Simulation summary

Zn₂TeS (#122) was studied in HSE06, where its theoretical Eg^dir equals 2.58 eV and its theoretical band-gap energy (incl. SOC) equals 2.44 eV. When ZnS0.5Te0.5 (alloy) is measured, the band gap is 2.36 eV.
Within HSE06, As2O5 (P212121) is found to have a theoretical Eg^dir of 3.94 eV and a theoretical band-gap energy (incl. SOC) of 3.94 eV.
The (010) facet of copper rhenium oxide CuReO₄ (#13) was studied in r2SCAN+U+rVV10, where its specific surface energy equals 0.4 J/m2.
Within the study of doping limits (r2SCAN+rVV10, against HSE06's band edges), the potassium tantalum tungsten sulfide KTaW₆S₁₄ (#174) is found to have a p-type Fermi level limit above Ev of 1.22 eV, an n-type doping limit (E_CBM − EF) of 0.99 eV and a lower of the n-type and p-type doping limits of 0.99 eV.
Within r2SCAN, Na₃BO₃ (#176) is found to have a modulus of rigidity (G) of 29 GPa and a tensile modulus of 75 GPa.
CaBi7V8O32 (P1) (gap: HSE06, wavelength: 589, thickness: 500) was studied in r2SCAN, where its theoretical Kane parameter Ep for the transition across the lowest direct bandgap equals 0.02 eV.
The (101) facet of zinc scandium nitride ZnSc₁₁N₁₂ (#65) was studied in PBEsol, where its specific surface energy equals 1.6 J/m2.
The (10-12) surface of Ca5Sb3 (P63/mcm) was studied in r2SCAN, where its specific surface energy equals 0.6 J/m2.
Within r2SCAN, the hafnium zirconium carbide Hf₃ZrC₄ (#65) is found to have a crystallographic density Dx of 11.09 g/cc, an energy above the convex hull of competing phases of 3 meV per atom, an atomisation energy per atom of 7.97 eV per atom and a density of states at the Fermi energy of 0.11 per eV per atom.
CuAsTe (P-3m1) was studied in r2SCAN, where its net magnetic moment μ equals 0.0 Bohr magnetons per atom.
Within the study of doping limits (r2SCAN, against HSE06's band edges), LiMgAlP2 (P21/c) is found to have an n-type doping limit (E_CBM − EF) of 0.59 eV.
the cerium platinum oxide Ce₄PtO₉ (#69) was studied in r2SCAN, where its crystallographic density Dx equals 7.99 g/cc, its energy above the convex hull of competing phases equals 23 meV per atom and its atomisation energy per atom equals 6.60 eV per atom.
The (331) surface of NiRu8Zn7Sb8 (Fm-3m) (no spin) was studied in r2SCAN+rVV10, where its specific surface energy equals 1.6 J/m2.
Within the study of doping limits (r2SCAN+rVV10, against HSE06's band edges), Ga2TeSe (R3m) is found to have a p-type Fermi level limit above Ev of -0.89 eV.
Within rev-vdW-DF2, the palladium tungsten telluride Pd₂WTe₆ (#162) is found to have a V/N of 26 A^3/atom.
VWHg intermetallic (#57) was studied in r2SCAN, where its bulk modulus B equals 140 GPa.
Within PBEsol, TaV₂Ge₂C₂ (#164) is found to have a modulus of rigidity (G) of 82 GPa and a tensile modulus of 216 GPa.
the cesium gallium aluminum telluride Cs₃Ga₂AlTe₆ (#140) was studied in r2SCAN+rVV10, where its modulus of rigidity (G) equals 12 GPa and its tensile modulus equals 31 GPa.
orthorhombic Sm₂TiO₅ was studied in r2SCAN, where its formation energy equals -3.7 eV per atom.
Within DD-r2SCANH with spin-orbit coupling, Zn₃OF₄ (#115) is found to have a theoretical VBM–CBM gap of 7.2 eV.
the calcium vanadium oxide CaV₂O₆ (#148) was studied in r2SCAN, where its crystallographic density Dx equals 3.23 g/cc and its atomisation energy per atom equals 5.89 eV per atom.
Within HSE06+D3, GeAsS3F (C2/m) is found to have a theoretical VBM–CBM gap of 2.9 eV.
Within r2SCAN, body-centered cubic V is found to have a V/N of 13 A^3/atom. In the lab, V (Im-3m) shows a volume of 13.73 Å³/atom (diffraction).
Within r2SCAN, the sodium manganese telluride NaMnTe₂ (#164) (remark: the magnetic order is undecided) is found to have a maximum local magnetic moment of 4.16 μ_B, a spontaneous magnetization of 0.43 T, an abs((N_↑ − N_↓)/(N_↑ + N_↓)) at EF of 99 % and a ferromagnetic stabilization energy relative to the lowest competing magnetic order of 3.5 meV per magnetic atom.
Interstitial H in InSe (Pnnm) was studied in r2SCAN+rVV10, against HSE06's band edges, where its donor depth below Ec equals 0.14 eV, its acceptor ionisation energy (EA − EV) equals 1.03 eV, its distance of the deepest charge transition level from the closer band edge equals 0.14 eV and its formation energy of H_i⁺ at the VBM equals 0.87 eV.
Pt4AgAu (C2/m) was studied in r2SCAN (remark: the magnetic order is undecided), where its net magnetic moment μ equals 0.1 Bohr magnetons per atom.
MoTeO6 (Pc) (element: O) was studied in r2SCAN+U, where its energy to create one oxygen vacancy on a crystal facet equals -0.67 eV.
Within r2SCAN, the manganese cobalt arsenide Mn₂CoAs₃ (#166) is found to have a bulk modulus B of 104 GPa.
the sodium vanadium oxide NaV₆O₁₅ (#2) was studied in r2SCAN (remark: the magnetic order is undecided), where its net magnetic moment μ equals 0.0 Bohr magnetons per atom.
Within r2SCAN+rVV10, the (100) surface of In(SeO4)(OH) (P-1) (remark: about 0.9 eV less on a face of like energy) is found to have an ionization potential (semilocal DFT) of 9.82 eV and a depth of the conduction band minimum below the vacuum level in semilocal DFT of 6.23 eV.
2H-BaNiO₃ was studied in the study of doping limits (r2SCAN+rVV10, against HSE06's band edges), where its n-type doping limit (E_CBM − EF) equals -0.12 eV.
Within r2SCAN, Hf5AgHg2 (P42/mcm) is found to have a crystallographic density Dx of 14.26 g/cc, an energy above the convex hull of competing phases of 126 meV per atom, an atomisation energy per atom of 4.52 eV per atom and a density of states at the Fermi energy of 0.63 per eV per atom.